Computed values

Al2AgCu [P-6m2]; PET-OMat-S (machine-learned potential); energy of formation: -0.08 eV per atom
monoclinic HfGeSi₂O₈ [Pm, no. 6], ε_biax = +3% in the (010) plane; PBEsol; mean electron mass: 0.54 electron masses
tetragonal Ti₂Mo₂CN [I-4m2, no. 119], ε_biax = -1.2% in the (100) plane; PBE; lattice constant c: 8.425 Å; density: 6.914 g/cm³; mean distance to the nearest neighbour: 2.022 Å; shortest distance from N to its first shell of neighbours: 2.042 Å; longest distance from N to its first shell of neighbours: 2.138 Å; strain normal to the (100) plane: 0.800 %
cubic diamond (carbon), uniaxially strained by +1.5% along [001]; Tersoff (force field); volume: 5.7 Å³ per atom [measured: unstrained C (Fd-3m): volume = 5.67 Å³/atom (diffraction)]
MgCo3Ni3Sn6 [Cmm2], +1.6% biaxial strain in the (001) plane; PBEsol; calculated band gap: 0.00 eV
dolomite-type SrB₂SnO₆, ε_biax = +2% in the (0001) plane; PBE; static permittivity: 10.0
rhombohedral ordered In₁.₅Ga₀.₅O₃ [R3, no. 146]; SCAN; calculated smallest direct gap: 1.746 eV
orthorhombic ordered Hf₀.₅Ti₀.₅VO₄ [C222, no. 21]; PBEsol; longest distance from Hf to its first shell of neighbours: 2.109 Å
tetragonal AuBiZr₂O₆ [P4/mmm, no. 123], P = 6 GPa; LDA; volume: 12.9 Å³ per atom
orthorhombic W₂TiIrO₈ [Cmm2, no. 35]; r2SCAN; volume: 11.0 Å³ per atom
monoclinic lead metagermanate [Cm, no. 8]; LDA; volume: 14.3 Å³ per atom [measured: PbGeO3 (R-3): volume = 17.08 Å³/atom (293 K, diffraction)]
tetragonal RbCsCuBr₄ [I-4m2, no. 119]; revPBE (remark: doubtful: it includes the strain energy of another functional's geometry); energy of formation: -1.05 eV per atom
tetragonal TiIrO₄ [I-4m2, no. 119], [110] axis strained by +2%, remaining dimensions unchanged; PBE; mean distance to the nearest neighbour: 1.997 Å; shortest distance from Ir to its first shell of neighbours: 2.000 Å; longest distance from Ir to its first shell of neighbours: 2.051 Å
cubic KSc₃VP₄ [P-43m, no. 215], ε_biax = +1.2% in the (001) plane; r2SCAN; calculated band gap: 0.00 eV
monoclinic ordered K₀.₅Na₀.₅CrSe₂ [C2/m, no. 12], nonmagnetic calculation; PBEsol; energy relative to the ferromagnetic start: 836.7 meV per Cr atom
In4AlSb5 [Imm2], at 1 GPa; PBEsol (remark: doubtful: the gap is so narrow that the bands may be crossed or inverted); calculated smallest direct gap: 0.095 eV